DFT results

Formula, Space group, Case, Theory, Remark, Result, experiment
Fe2Pt3Ni3, P4mm, -, EAM (force field), -, shear modulus (Hill average) 53.00 GPa; Young's modulus (Hill average) 145.2 GPa; elastic constant C11 265.3 GPa; elastic constant C12 154.5 GPa; elastic constant C13 175.0 GPa; elastic constant C33 183.7 GPa, -
MnSn3Te4, Pm-3m, -, DFT-PBE, not the ground state, shear modulus (Hill average) 26.29 GPa; Young's modulus (Hill average) 65.55 GPa; elastic constant C11 114.1 GPa; elastic constant C12 7.68 GPa; elastic constant C44 15.70 GPa; largest spin moment on one atom 4.581 μB, -
Ga5P3As2, Cm, -, GFN1-xTB (tight binding), -, shear modulus (Hill average) 34.85 GPa; Young's modulus (Hill average) 88.47 GPa; Poisson's ratio (Hill average) 0.269; Vickers hardness (empirical estimate) 5.262 GPa; longitudinal speed of sound in a polycrystal 5.088 km/s; transverse speed of sound in a polycrystal 2.858 km/s, -
Li3AgCl4, R-3m, -, SevenNet-l3i5+D3(BJ) (machine-learned potential), -, shear modulus (Hill average) 13.22 GPa; Young's modulus (Hill average) 35.30 GPa; elastic constant C11 57.45 GPa; elastic constant C12 20.29 GPa; elastic constant C13 24.67 GPa; elastic constant C33 70.17 GPa, -
SnSiO4, C222_1, -, SevenNet-l3i5 (machine-learned potential), -, shear modulus (Hill average) 15.97 GPa; Young's modulus (Hill average) 29.46 GPa; Poisson's ratio (Hill average) -0.077; longitudinal speed of sound in a polycrystal 2.989 km/s; transverse speed of sound in a polycrystal 2.188 km/s; elastic Debye temperature 270.6 K, -
Ti2W2Cu, Cm, -, MACE-MPA-0 (machine-learned potential), -, shear modulus (Hill average) 61.40 GPa; Young's modulus (Hill average) 161.9 GPa; Poisson's ratio (Hill average) 0.318; longitudinal speed of sound in a polycrystal 4.500 km/s; transverse speed of sound in a polycrystal 2.324 km/s; elastic Debye temperature 311.4 K, -
InGa2AlO6, Cm, -, MACE-MPA-0+D3(BJ) (machine-learned potential), -, shear modulus (Hill average) 71.46 GPa; Young's modulus (Hill average) 183.7 GPa, -
HgZnTe2, R3m, -, Stillinger-Weber (force field), -, shear modulus (Hill average) 17.08 GPa; Young's modulus (Hill average) 45.81 GPa; elastic constant C11 78.08 GPa; elastic constant C12 38.25 GPa; elastic constant C13 32.88 GPa; elastic constant C33 69.32 GPa, -
wurtzite GaAs, P63mc, on the lattice of AlAs, MACE-MPA-0 (machine-learned potential), -, shear modulus (Hill average) 32.57 GPa; Young's modulus (Hill average) 84.53 GPa; elastic constant C11 115.7 GPa; elastic constant C12 53.39 GPa; elastic constant C13 35.78 GPa; elastic constant C33 146.0 GPa, "unstrained GaAs (F-43m): shear modulus 46.6 GPa, Young's modulus 124 GPa"
MnCrO3, R3, -, PET-OMat-S (machine-learned potential), -, shear modulus (Hill average) 79.36 GPa; Young's modulus (Hill average) 206.6 GPa; elastic constant C11 289.2 GPa; elastic constant C12 137.7 GPa; elastic constant C13 112.3 GPa; elastic constant C33 263.8 GPa, -
cubic perovskite PbSnO3, Pm-3m, -, DFT (LDA), -, shear modulus (Hill average) 92.50 GPa; Young's modulus (Hill average) 237.2 GPa; elastic constant C11 329.3 GPa; elastic constant C12 107.4 GPa; elastic constant C44 81.88 GPa, -
Ca2TiVO6, P4/mmm, -, PET-OMat-S (machine-learned potential), -, shear modulus (Hill average) 80.48 GPa; Young's modulus (Hill average) 209.2 GPa; elastic constant C11 277.9 GPa; elastic constant C12 104.7 GPa; elastic constant C13 133.3 GPa; elastic constant C33 268.8 GPa, -
Ga4AlP5, I-4, -, PET-MAD-S 1.6+D3(BJ) (machine-learned potential), -, shear modulus (Hill average) 49.56 GPa; Young's modulus (Hill average) 123.7 GPa; elastic constant C11 137.3 GPa; elastic constant C12 47.93 GPa; elastic constant C13 59.62 GPa; elastic constant C33 126.4 GPa, -
ScGeSbS4, Cmme, -, PET-OMat-S (machine-learned potential), -, shear modulus (Hill average) 33.94 GPa; Young's modulus (Hill average) 86.12 GPa; Poisson's ratio (Hill average) 0.269; longitudinal speed of sound in a polycrystal 5.229 km/s; transverse speed of sound in a polycrystal 2.940 km/s; elastic Debye temperature 346.5 K, -
zinc-blende SiGe, F-43m, -, DFT-PBEsol, -, shear modulus (Hill average) 55.37 GPa; Young's modulus (Hill average) 135.3 GPa; elastic constant C11 136.0 GPa; elastic constant C12 53.58 GPa; elastic constant C44 67.49 GPa, -
Sr2ScNbO6, P4/mmm, -, DFT-PBEsol, -, shear modulus (Hill average) 90.03 GPa; Young's modulus (Hill average) 227.8 GPa; elastic constant C11 343.5 GPa; elastic constant C12 80.81 GPa; elastic constant C13 75.87 GPa, -
MgHg2S3, P3m1, -, DFT-PBEsol, -, shear modulus (Hill average) 16.33 GPa; Young's modulus (Hill average) 44.84 GPa; elastic constant C11 88.55 GPa; elastic constant C12 49.54 GPa; elastic constant C13 41.65 GPa, -
Ce3ZrO8, C2/m, -, MACE-MPA-0+D3(BJ) (machine-learned potential), -, shear modulus (Hill average) 68.85 GPa; Young's modulus (Hill average) 184.9 GPa; Poisson's ratio (Hill average) 0.343; longitudinal speed of sound in a polycrystal 6.451 km/s; transverse speed of sound in a polycrystal 3.156 km/s; elastic Debye temperature 451.1 K, -
rock-salt SnSe, Fm-3m, -, SevenNet-0 (machine-learned potential), -, shear modulus (Hill average) 19.45 GPa; Young's modulus (Hill average) 51.36 GPa; elastic constant C11 112.7 GPa; elastic constant C12 15.01 GPa; elastic constant C44 9.32 GPa; Poisson's ratio (Hill average) 0.320, "SnSe (Pnma): shear modulus 9.7 GPa (ultrasonic pulse echo); SnSe (α, Pnma): Young's modulus 39 GPa, Poisson's ratio 0.22"
TiTaC2, P4/mmm, -, PET-OMAD-S (machine-learned potential), -, shear modulus (Hill average) 171.1 GPa; Young's modulus (Hill average) 423.9 GPa; elastic constant C11 489.2 GPa; elastic constant C12 217.1 GPa; elastic constant C13 100.0 GPa; elastic constant C33 623.8 GPa, -
TiNiZn2, Fm-3m, -, MACE-MPA-0 (machine-learned potential), -, shear modulus (Hill average) 42.36 GPa; Young's modulus (Hill average) 114.0 GPa; elastic constant C11 135.6 GPa; elastic constant C12 117.2 GPa; elastic constant C44 101.2 GPa; Poisson's ratio (Hill average) 0.346, -
ZrC, P6_3/mmc, -, PET-MAD-S 1.6 (machine-learned potential), -, shear modulus (Hill average) 107.2 GPa; Young's modulus (Hill average) 271.8 GPa; energy relative to the rocksalt structure 201.6 meV/atom, "ZrC (Fm-3m): shear modulus 170 GPa (single crystal), Young's modulus 400 GPa (ceramic, typical value)"
TaVW2, P2/m, -, PET-OMat-S (machine-learned potential), -, shear modulus (Hill average) 67.08 GPa; Young's modulus (Hill average) 183.7 GPa; Poisson's ratio (Hill average) 0.369; longitudinal speed of sound in a polycrystal 4.558 km/s; transverse speed of sound in a polycrystal 2.075 km/s; elastic Debye temperature 276.5 K, -
Fe6PtNi5, P4/mmm, -, EAM (force field), -, shear modulus (Hill average) 45.12 GPa; Young's modulus (Hill average) 122.3 GPa; elastic constant C11 243.8 GPa; elastic constant C12 63.01 GPa; elastic constant C13 135.1 GPa; elastic constant C33 140.1 GPa, -